Calculations on the (110) surface plane of SrLaCoH6 (No. 216) (10.3 Å thick) with DFT-HSE06 (remark: doubtful) yield an ionization potential (IP) of 3.00 eV.

Calculations on a two-dimensional structure of Bi4Sb2SeTe8 with PBEsol+D3(BJ) yield an ionization potential (IP) of 5.23 eV.

With DFT-r2SCAN, we obtain for the (100) surface plane of AgCd2AlS4 (No. 121) (14.3 Å thick) an ionization potential (IP) of 6.56 eV.

Calculations on a two-dimensional structure of Pb2SBr2 (No. 63) (1 ML) with rev-vdW-DF2 yield an ionization potential (IP) of 5.58 eV.

Calculations on the (11-20) surface plane of LiMgH3 (No. 148) (9.9 Å thick) with LAK yield an ionization potential (IP) of 5.71 eV.

Calculations on the (100) surface plane of Sc2Se3 (scandium(III) selenide) (No. 11) (13.0 Å thick) with DFT (LDA) yield an ionization potential (IP) of 6.69 eV.

Calculations on Te substituting for Se (site 1 of 2) in a sheet of Sb2Se3 (1 in 18) with DFT-HSE06 (remark: doubtful: the result may have an error that comes from the set-up or the analysis) yield an ionization potential (IP) of 5.35 eV.

Calculations on a (110) film of Cs2Ga2As2O (about 8 Å thick (on the ordered crystal's own axes)) with HISS yield an ionization potential (IP) of 3.59 eV.

Calculations on the (100) surface plane of SrZn2P2 (No. 139) (11.7 Å thick) with TM yield an ionization potential (IP) of 3.75 eV. Experimentally, SrZn2P2 (P-3m1) has an ionisation energy of 5 eV (powder, photoelectron yield spectroscopy).

With DFT-HSE06, we obtain for a neutral palladium-on-selenium antisite (3-fold site) in a sheet of Pd2Se3 (20-site supercell) an ionization potential (IP) of 5.45 eV.

Calculations on the (100) surface plane of MgAg2GeO4 (No. 82) (7.5 Å thick) with DFT-r2SCAN yield an ionization potential (IP) of 6.31 eV.

Calculations on a (11-20) slab of FrLuSe2 (with a thickness of about 8 Å, orientation given in the ordered crystal's own axes) with BEEF-vdW yield an ionization potential (IP) of 4.38 eV.

Calculations on the (10-10) surface plane of Cd6S2Se3Te (No. 157) (19.3 Å thick) with DFT-PBEsol yield an ionization potential (IP) of 5.69 eV.

With DFT-HSE06, we obtain for the (110) surface plane of cesium silver iron chloride double perovskite (14.3 Å thick) (remark: not the ground state) an ionization potential (IP) of 7.09 eV.

Calculations on the (100) surface of HgTl4S2 (P-1) (15.5 Å film) with DFT-PBEsol yield an ionization potential (IP) of 4.47 eV.

Calculations on the (100) surface of MgZnSe2 (Pna21) (10.6 Å film) with r2SCAN+rVV10 yield an ionization potential (IP) of 6.20 eV.